DFT results

Compound & Space group & Functional & Remark & net magnetic moment μ [μB per atom] & experimental value \\
\hline
β-K₂SO₄ & - & r²SCAN & - & 0.00 & - \\
InZn₂SbO₆ & R3, rhombohedral & HSE & - & 0.00 & - \\
AlInNb₆ & Pm3̄, cubic & r²SCAN & - & 0.00 & - \\
GaBa₃N & Pnma, orthorhombic & r²SCAN & - & 0.00 & - \\
BeAg₂GeS₄ & I4̄, tetragonal & r2SCAN+rVV10 & - & 0.00 & - \\
SnNi₂Ca & P6₃/mmc, hexagonal & r²SCAN & - & 0.00 & - \\
PdZrSb & F4̄3m, cubic & r²SCAN & - & 0.00 & - \\
Ba₃BiMg₈P₈O₃₂ & P1̄, triclinic & r2SCAN0 & the magnetic order is undecided & 0.02 & - \\
Pt₁₅CuSe₁₆ & Fmmm, orthorhombic & r²SCAN & - & 0.00 & - \\
RhPd7 & R-3m & r²SCAN & - & 0.54 & - \\
TiFe₁₅Rb₁₆F₄₈ & I4/mmm, tetragonal & r2SCAN+U & - & 0.03 & - \\
AlRh₄Ge₃ & R3, rhombohedral & r²SCAN & - & 0.00 & - \\
BiS₂ & C2/m, monoclinic & HSE06+D3 & - & 0.00 & - \\
ZrTiNbN4 & Amm2 & r²SCAN & - & 0.00 & - \\
Cu₃RuSc₄ & P4/mmm, tetragonal & r²SCAN & - & 0.00 & - \\
ZnCd₁₆Hg₁₅O₃₂ & C2/m, monoclinic & r2SCANh & - & 0.00 & - \\
Y2PbO & P4/nmm & r²SCAN & - & 0.00 & - \\
Nb₃B₂ & P4/mbm, tetragonal & GGA-PBEsol & - & 0.00 & - \\
Ga₂CuO₄ & I4₁/amd, tetragonal & r2SCAN+rVV10 & - & 0.00 & - \\
Pt3Ti(SO4)4 & P1 & r²SCAN & - & 0.00 & - \\
Sn₃Be₈WSi₄As₁₆ & I4̄, tetragonal & r²SCAN & the magnetic order is undecided & 0.06 & - \\
Mo₃₂SeS₆₃ & P3m1, trigonal & r2SCAN+rVV10 & - & 0.00 & - \\
Ni₇MnAs₂ & I4/mmm, tetragonal & r²SCAN & - & 0.00 & - \\
Rh₃GdB₂ & P6/mmm, hexagonal & r2SCAN+rVV10 & - & 1.21 & saturation moment per atom 1.283 μB \\
MgNb2O6 & C2/m & r²SCAN & - & 0.00 & - \\
Sn₃BaO₄ & R3̄m, rhombohedral & r²SCAN & - & 0.00 & - \\
Ir₄HfY₃ & P4/mmm, tetragonal & r²SCAN & - & 0.00 & - \\
MgNaSb & P4/nmm, tetragonal & r2SCAN+rVV10 & - & 0.00 & - \\
Be₂CuIr & Fm3̄m, cubic & r²SCAN & - & 0.00 & - \\
NbHf₃Ca₂₄O₃₂ & P4/mmm, tetragonal & r²SCAN & the magnetic order is undecided & 0.02 & - \\
Al₂PdZr & Cmcm, orthorhombic & r²SCAN & - & 0.00 & - \\
YSeCl & Pmmn, orthorhombic & r²SCAN & - & 0.00 & - \\